(010) orthorhombic AGS surface, film thickness 7.9 Å | r2SCAN meta-GGA | theoretical band-gap energy: 2.21 eV; vs expt.: AgGaS2 (Pna21): band gap 2.7 eV (nanostructure, 295 K, optical absorption)
TiRu2RhAl2 (space group P4mm) | DFT-LDA | theoretical band-gap energy: 0.00 eV
RbCO (space group Fmmm) | WC | theoretical band-gap energy: 2.14 eV
(11-20) BaSrSbI surface (space group R3m), film thickness 4.9 Å | HSE06 hybrid DFT | theoretical band-gap energy: 1.83 eV
(10-11) Hf2CN4 surface (space group P-3m1), film thickness 8.5 Å | DFT (PBEsol) | theoretical band-gap energy: 2.80 eV
(110) Pb3Sn2S3Se2 surface (space group I4mm), film thickness 11.8 Å | HSE06 hybrid DFT | theoretical band-gap energy: 1.69 eV
scandium(III) telluride (Sc2Te3) (space group C2/c), (010) surface plane, film thickness 12.2 Å | r2SCAN meta-GGA | theoretical band-gap energy: 1.09 eV
silicon monosulfide (SiS) (space group Cmc2_1), 2D form, 4-layer | r2SCAN+D3(BJ) (remark: doubtful: the cells may differ in a second way, such as a distortion that only some of them made, so their differences needn't come from the stated change) | theoretical band-gap energy: 0.35 eV